Calculated properties

DFT-LDA gives 1T-HfS2 [P-3m1] (+3% shear strain between [1-100] and [11-20]) a computed electronic band gap of 0.90 eV. In the lab, unstrained HfS2 (P-3m1) shows a band gap of 2.02 eV (300 K, transmittance and thermoreflectance).
MACE-MPA-0 (machine-learned potential) gives C2 Cu1 Na1 [P4/mmm] (under uniaxial strain of +0.5% in the [100] direction) a volume of 17.8 Å3/atom.
DFT (PBEsol) predicts that L12 Co3Pt has a lowest zone-center optical phonon frequency (negative if imaginary) of 116.7 cm⁻¹.
PET-OMat-S (machine-learned potential) gives NiCu8 [I4/mmm] a G_VRH of 54.37 GPa, an E_VRH of 145.6 GPa, an elastic tensor component C11 of 243.9 GPa, an elastic tensor component C12 of 77.05 GPa, an elastic tensor component C13 of 131.5 GPa and an elastic tensor component C33 of 188.8 GPa.
MACE-MPA-0 (machine-learned potential) predicts that ordered Hf0.25Zr0.75AuAl [Imm2] has a G_VRH of 55.76 GPa, an E_VRH of 145.0 GPa, a max. Γ phonon freq. (computed cell) of 324.7 cm⁻¹, a Hill-averaged Poisson ratio of 0.300, a polycrystalline longitudinal sound velocity of 4.410 km/s and a polycrystalline shear wave velocity of 2.356 km/s.
HSE06 hybrid DFT gives HfO2 [P42/nmc] (+1.8% shear strain between [001] and [110]) a mean nearest-neighbour distance of 2.061 Å, a minimum distance from O to its nearest neighbors of 2.061 Å and a longest center-to-vertex distance in the O coordination polyhedron of 2.066 Å.
mBEEF gives Au3 Hf2 Mg1 [P4/mmm] a heat of formation of -0.64 eV atom⁻¹.
r2SCAN meta-GGA predicts that PdGaIn4 [P4/mmm] has a volume of 23.1 Å3/atom.
r2SCAN meta-GGA predicts that WO3 (tungsten trioxide) [Pm-3m] (applied [001]–[110] shear of +2.25%) has a lowest zone-center optical phonon frequency (negative if imaginary) of -308.2 cm⁻¹.
DFT (PBEsol) predicts that ordered ZnGa1.5Al0.5O4 [R-3m] (biaxial ε∥ = +1.5%, (0001) plane) has a static k value of 11.3.
SevenNet-0 (machine-learned potential) gives Ta2 V2 W3 [R-3m] a heat of formation of -0.19 eV atom⁻¹.
DFT (PBEsol) gives K2PbSe2 [P-3m1] (remark: doubtful) an electron band mass of 0.62 m_0.
r2SCAN meta-GGA gives As1 Ba1 Li1 [P-6m2] a lattice parameter a of 4.519 Å, a cell parameter along the c axis of 4.594 Å, a D_calc of 4.479 g/cm3 and a mean nearest-neighbour distance of 2.898 Å.
HSE06 hybrid DFT predicts that ScInSe2 [R3m] has a volume of 25.7 Å3/atom.
PET-OMat-S+D3(BJ) (machine-learned potential) predicts that IO2F (iodyl fluoride) [Cc] (biaxial ε∥ = +1%, (010) plane) (remark: without LO-TO splitting) has a highest phonon wavenumber at q = 0 (without LO–TO splitting) of 853 cm⁻¹.
HSE06 hybrid DFT predicts that Ga2 S4 Sb1 [I4/m] (biaxial ε∥ = +0.8%, (001) plane) (remark: doubtful: a missing or small moment may come from starting with too little spin, or none) has a computed electronic band gap of 0.00 eV.